Computed values

With GGA-PBE, we obtain for CuTaS3 (space group Pnma) (-0.75% strain applied along the [001] axis) a calculated min. direct gap of 0.379 eV. Experiment gives unstrained CuTaS3 (Pnma) a band gap of 1.24 eV (photoluminescence).
With GGA-PBEsol, we obtain for TaMn3Zn4 (space group Cmmm) (+1.5% (100) biaxial strain) a net magnetic moment μ of 0.98 μB/atom.
With GGA-PBE, we obtain for TiTaSiGe (space group Pmmm) (+2% biaxial strain in (001), no Poisson relaxation) a DOS near EF (about ±0.2 eV) of 0.507 states/eV per atom, a strain energy per atom of 11.26 meV atom⁻¹ and an average in-plane normal stress (+ tensile, − compressive) of 5.506 GPa.
With GGA-PBEsol, we obtain for MgHfSc2 (space group Pmm2) (P = 8 GPa) a unit-cell parameter a of 3.016 Å, a unit-cell parameter b of 4.860 Å, a c of 5.496 Å, a mass per unit volume of 6.033 g cm⁻³, an average nearest-neighbor distance of 3.004 Å and an average Sc-site bond length (12 nearest neighbors) of 3.056 Å.
With r2SCAN+rVV10, we obtain for Ni2OSBr2 (space group Pmm2) (at 4.5 GPa) a DOS near EF (about ±0.2 eV) of 0.356 states/eV per atom, a spin polarisation of the electronic states near the Fermi level of 75.25 % and a max. atomic spin moment ms of 0.953 μ_B.
With GGA-PBEsol, we obtain for In3Ga2Sb5 (space group R3m) (+1.5% biaxial strain in the (0001) plane) a strain energy per atom of 4.000 meV atom⁻¹ and an average in-plane normal stress (+ tensile, − compressive) of 1.316 GPa.
Calculations on tetragonal potassium niobium oxide (uniaxially strained by -2.25% along [110], zero transverse strain) with LDA (remark: doubtful) yield an electron effective mass m* of 0.39 m_0.
Calculations on Ta3Nb3Si2 (space group R32) with MACE-MPA-0 (machine-learned potential) yield a GH of 111.8 GPa, a Hill Young's modulus EH of 287.7 GPa, a C11 of 368.1 GPa, a C12 of 146.8 GPa, a C13 of 158.3 GPa and a C33 of 358.9 GPa.
With optB88-vdW, we obtain for TaMoS4 (space group P-3m1) an E_form of -1.21 eV atom⁻¹.
With MACE-MPA-0 (machine-learned potential), we obtain for Ge2In2STe4 (space group Cm) an average volume per atom of 30.8 Å³ per atom.
With LAK, we obtain for NaNiS2 (space group C2/c) (constrained to the NaNiSe2 lattice) a calculated Eg of 0.00 eV.
With PET-OMat-S (machine-learned potential), we obtain for Al4C2Ge (space group R3m) an average volume per atom of 14.5 Å³ per atom.
Calculations on a free-standing 2D crystal of HfZrTiS6 with r²SCAN yield an EA of 5.50 eV.
With GGA-PBEsol, we obtain for RuNi3Si8 (space group Cmmm) (+0.5% (001) biaxial strain) a DOS near EF (about ±0.4 eV) of 0.241 states/eV per atom, a strain energy per atom of 0.556 meV atom⁻¹ and an average in-plane normal stress (+ tensile, − compressive) of 1.325 GPa.
With PET-MAD-S 1.6 (machine-learned potential), we obtain for TaHfPt2Te8 (space group P2/m) (remark: doubtful: it relaxed to a cell whose proportions differ from the given one's by over 8%) a lowest zone-centre optic mode frequency (negative when imaginary) of -72.87 cm^-1.
Calculations on baddeleyite-type titania (space group P21/c) (-0.5% (010) biaxial strain) with GGA-PBEsol yield a longest Ti bond length in the first coordination shell of 2.163 Å and a strain perpendicular to the (010) plane of 0.363 %.
Calculations on MgTaO3 (space group Pm-3m) with CHGNet 0.3.0 (machine-learned potential) yield a GH of 48.14 GPa, a Hill Young's modulus EH of 132.9 GPa, a C11 of 342.1 GPa, a C12 of 105.1 GPa, a C44 of 23.60 GPa and a VRH Poisson's ratio of 0.380.
Calculations on a free-standing 2D crystal of molybdenum(IV) telluride with PET-MAD-S 1.6 (machine-learned potential) yield an E_form of -0.29 eV atom⁻¹.
Calculations on NbTiSi2 (space group Cmmm) (constrained to the HfTiSi2 lattice) with GGA-PBE yield a DOS near EF (about ±0.2 eV) of 0.635 states/eV per atom.
With r²SCAN, we obtain for MgZnW2O8 (space group P2) (+2% (001) biaxial strain) a hole conductivity effective mass (directional harmonic mean) of 2.478 m_0.
With LDA, we obtain for NaNbN2 (space group R-3m) (remark: doubtful: it includes the strain energy of another functional's geometry) an E_form of -1.12 eV atom⁻¹.
Calculations on Ge3SiO8 (space group R-3) (-3% biaxial strain in (10-10), no Poisson relaxation) with rigid-ion Morse (force field) yield a strain energy per atom of 37.28 meV atom⁻¹ and an average in-plane normal stress (+ tensile, − compressive) of -24.83 GPa.
Calculations on gallium(III) phosphide (space group F-43m) (constrained to the GaAs lattice) with mBJ yield a calculated Eg of 1.66 eV. As measured, unstrained GaP (sphalerite, F-43m) has a band gap of 2.24 eV (298 K).
Calculations on 4H-zinc(II) sulfide with PET-OMat-S (machine-learned potential) yield a ΔE (vs. P3m1 phase) of 0.67 meV atom⁻¹.
With PBEsol0, we obtain for InScN2 (space group Cm) a calculated min. direct gap of 3.454 eV.
With GGA-PBE, we obtain for AgPd2Sn (space group F-43m) a mass per unit volume of 10.55 g cm⁻³, an average nearest-neighbor distance of 2.821 Å, a unit-cell parameter a of 6.515 Å and an average Pd-site bond length (8 nearest neighbors) of 2.821 Å.
Calculations on HfTi2TaSi4 (space group Pmmm) (P = 12 GPa) with r²SCAN yield a calculated Eg of 0.00 eV.
Calculations on Fe11Ni (space group P-6m2) with PET-OMat-S (machine-learned potential) yield a GH of 123.1 GPa, a Hill Young's modulus EH of 295.0 GPa, a C11 of 344.6 GPa, a C12 of 76.99 GPa, a C13 of 65.09 GPa and a C33 of 363.6 GPa.
Calculations on InBAl2As4 (space group Pm) with PET-MAD-S 1.6 (machine-learned potential) yield an average volume per atom of 21.5 Å³ per atom.
With HSE, we obtain for PbGe4Se2Te3 (space group I4mm) a calculated Eg of 0.30 eV.
Calculations on TaRu2Al (space group P4/mmm) (+0.75% strain applied along the [100] axis) with GGA-PBE yield a DOS near EF (about ±0.2 eV) of 0.243 states/eV per atom, an average vF of 4.346 10⁵ m/s, a strain energy per atom of 0.810 meV atom⁻¹ and a uniaxial stress (tension positive) of 2.434 GPa.
Calculations on Cu2Mn2AsSb (space group P4mm) with GGA-PBEsol yield a unit-cell parameter a of 3.717 Å, a c of 6.490 Å, a mass per unit volume of 8.030 g cm⁻³ and an average nearest-neighbor distance of 2.482 Å.